Computed values

| formula | symmetry | system | method | remark | result | measured |
|---|---|---|---|---|---|---|
| ordered Ta₀.₅Nb₂.₅Mo₃Al₂ | C2 | -1.2% biaxial strain in the (001) plane | DFT-PBE | doubtful | DOS near EF (about ±0.4 eV) 0.846 states/eV per atom | - |
| ZrSi₅C₃Ge₃ | Pm | - | WC | - | DOS near EF (about ±0.4 eV) 0.310 states/eV per atom | - |
| NdNi₆Sn₆ | Cmcm | - | DFT-PBE | - | mean atomic volume 17.3 Å3/atom | - |
| Ge₇C | P3m1 | +1.6% biaxial strain in the (0001) plane, other dimensions held | DFT-PBEsol | - | ΔE vs. the undeformed cell 5.678 meV atom⁻¹; direction-averaged in-plane stress σip (positive for tension) 2.883 GPa | - |
| ordered Ga₀.₅Al₀.₅N | R3m | +3% biaxial strain in the (11-20) plane | DFT (LDA) | without LO-TO splitting | maximum zone-center phonon frequency (no LO-TO splitting) 672 cm^-1 | - |
| Ti₈N₅ | P-4m2 | +0.75% biaxial strain in the (100) plane | PET-MAD-S 1.6 (machine-learned potential) | - | ΔE vs. the undeformed cell 1.699 meV atom⁻¹; direction-averaged in-plane stress σip (positive for tension) 3.141 GPa | - |
| In₃Ag₅O₄ | C2/m | - | MACE-MPA-0 (machine-learned potential) | - | lowest zone-centre optic mode frequency (negative when imaginary) -53.15 cm^-1 | - |
| wurtzite magnesium monoxide | - | - | PET-OMAD-S (machine-learned potential) | - | VRH shear modulus G 41.47 GPa; Hill-averaged Young's modulus 111.0 GPa; elastic stiffness c11 192.1 GPa; elastic stiffness c12 106.2 GPa; elastic stiffness c13 96.96 GPa; elastic stiffness c33 111.0 GPa | MgO (Fm-3m): Young's modulus = 310 GPa (at room temperature, on a single crystal); MgO (periclase, Fm-3m): shear modulus = 130.8 GPa (298 K) |
| In5Cl9 | R-3c | +1.2% biaxial strain in the (0001) plane | DFT-PBEsol | - | unit-cell edge length a 12.38 Å; unit-cell edge length c 17.32 Å; theoretical density 3.867 g/cm3; mean nearest-neighbor separation 2.648 Å; minimum first-shell distance around Cl 2.429 Å; d_max from Cl to its first coordination shell 2.656 Å | unstrained In5Cl9 (R-3c): a = 12.343, c = 17.831 Å (diffraction) |
| FeCoNi2 | Pmm2 | -1% biaxial strain in the (001) plane | DFT-PBEsol | - | mean atomic volume 10.5 Å3/atom | - |
| Cs₆OBr₄ | R-3c | -2.25% biaxial strain in the (10-10) plane | WC | - | computed minimum direct band gap 2.114 eV | - |
| M'-yttrium orthotantalate | - | +0.5% biaxial strain in the (100) plane | PET-MAD-S 1.6+D3(BJ) (machine-learned potential) | - | mean atomic volume 12.2 Å3/atom | unstrained YTaO4 (P2/c): volume = 12.21 Å³/atom (diffraction) |
| B2 IrAl | - | -3% uniaxial strain along [111], other dimensions held | DFT (LDA) | without LO-TO splitting | maximum zone-center phonon frequency (no LO-TO splitting) 353 cm^-1 | - |
| ordered MgSn₀.₅Ge₀.₅O₃ | R3 | - | rigid-ion Morse (force field) | without LO-TO splitting | maximum zone-center phonon frequency (no LO-TO splitting) 805 cm^-1 | - |
| ZnSnO3 | P2/c | -1% biaxial strain in the (001) plane | MACE-MPA-0+D3(BJ) (machine-learned potential) | - | ΔE vs. the undeformed cell 1.672 meV atom⁻¹; direction-averaged in-plane stress σip (positive for tension) -2.390 GPa | - |
| Li₂TaAsO₆ | R3 | on the lattice of Li2TaNbO6 | vdW-DF | - | mh* (harmonic average over directions) 5.545 m0 | - |